Calculated properties

1. nickel cobalt gallium selenide (Ni2CoGaSe4) (space group P1, #1): r2SCAN calculated band-gap energy 0.00 eV
2. ReO(CN) (space group P3m1): r2SCAN calculated band-gap energy 0.00 eV
3. thortveitite-type Lu2Si2O7: HSE06 calculated band-gap energy 6.51 eV [lab value: optical gap = 7.15 eV (10 K, exciton peak in synchrotron VUV luminescence excitation)]
4. barium iridium oxide (Ba7Ir6O19) (space group C2/m, #12): r2SCAN calculated band-gap energy 0.13 eV